Calculated properties

Y27NiB53 (space group P-6m2) by DFT (r2SCAN) => D_calc 5.08 g/cm^3, formation energy with respect to competing phases 17 meV atom⁻¹, E_coh per atom 6.09 eV atom⁻¹, density of states at the Fermi energy 0.31 per eV per atom
rhombohedral BaCo2(AsO4)2 (space group No. 148) by r2SCAN+U (remark: the magnetic order is undecided) => maximum atomic magnetic moment μ_max 2.62 μB, magnetisation μ0M 0.41 T, energy change from FM to the most stable non-FM ordering 0.0 meV per magnetic atom [observed: ordered moment = 2.5 μB (single crystal, for Co, 1.8 K, VSM)]
monoclinic Cu2CdSnSe3S (space group No. 8), Ni at an interstitial site by the study of a defect (r2SCAN, against HSE06's band edges) => defect formation energy E_f (EF at midgap, most favorable chemical potentials) 1.40 eV, formation energy of the interstitial with the Fermi level at midgap, referenced to the pure element 1.21 eV
monoclinic Tb2Mo2C3 (space group No. 12) by DFT (r2SCAN) => B0 165 GPa
(0001)-oriented rhombohedral Cs2Pd2Sb surface (space group No. 166) by RPBE => energy of hydrogen adsorption with the revised Perdew–Burke–Ernzerhof (RPBE) functional 0.03 eV, energy of sulfur adsorption with the revised Perdew–Burke–Ernzerhof (RPBE) functional -1.166 eV, DFT-RPBE ΔΔE_ads(H − S) 1.19 eV
LiCaSb (space group F-43m) by derived from HSE06, and from the study of doping limits (r2SCAN, against HSE06's band edges) => energy span from the hole-doping limit to the electron-doping limit -0.47 eV
triclinic RuSi4P4 (space group No. 1) by DFT (r2SCAN) => net magnetization 0.00 μB per atom
(110)-oriented tetragonal BaZn11 surface (space group No. 141) by DFT (r2SCAN) => electron work function 3.40 eV
tetragonal LaInO (space group No. 129) by hybrid DFT (HSE06) => D_calc 6.23 g/cm^3, formation energy with respect to competing phases 43 meV atom⁻¹
monoclinic SrCoRuO5 (space group No. 15) by r2SCAN+U => E_f -1.77 eV atom⁻¹
Y8VNi7Bi8 (space group F-43m), (210) surface by DFT (r2SCAN) (remark: may be polar) => γ_surf 1.20 J/m²
YPt2Zn9 (space group I41/amd), (110) surface by RPBE => DFT-RPBE adsorption energy Ead of molecularly adsorbed H2O -0.68 eV
trigonal Rb2Ca2Si2O7 (space group No. 162) by r2SCAN+rVV10 => shear modulus G 57 GPa, Young's modulus of elasticity 145 GPa
PbMgO3 (space group R3c) by DFT (r2SCAN) => total (electronic + ionic) dielectric constant 14.2
tetragonal InThO (space group No. 129) by DFT (r2SCAN) => calculated band gap 0.00 eV
monoclinic Hf6N5 (space group No. 12), Al at an interstitial site by DFT (r2SCAN) => binding energy Eb of one inserted Al atom -4.97 eV, voltage for inserting one aluminum atom -1.66 V, lattice volume expansion due to a single aluminum interstitial 16.6 Å3, total magnetic moment of the cell with one extra Al atom relative to the pristine cell 0.00 μB